Calculated properties

TPSS predicts that Heusler MnCo₂Ge has a density of states N(E) averaged over approximately E_F ± 0.4 eV of 0.328 states/eV per atom, a spin polarization P close to the Fermi level of 86.82 % and a maximum site-projected spin moment of 3.030 μB. Measurements on it find an ordered moment of 3.25 μB (for Mn, XMCD).
AM05 predicts that trigonal TaSiC₂ (P3m1, #156) has a density of states N(E) averaged over approximately E_F ± 0.4 eV of 0.301 states/eV per atom.
PBE predicts that a germanium dopant on a tin site (GeSn) (site 1 of 2) in orthorhombic Ag₅CuSn₂ (Pmm2, #25) (doped with 12.5% germanium) (remark: doubtful) has a density of states N(E) averaged over approximately E_F ± 0.4 eV of 0.286 states/eV per atom.
optB86b-vdW predicts that hexagonal tungsten monocarbide (P6̄m2, #187) has a density of states N(E) averaged over approximately E_F ± 0.4 eV of 0.153 states/eV per atom.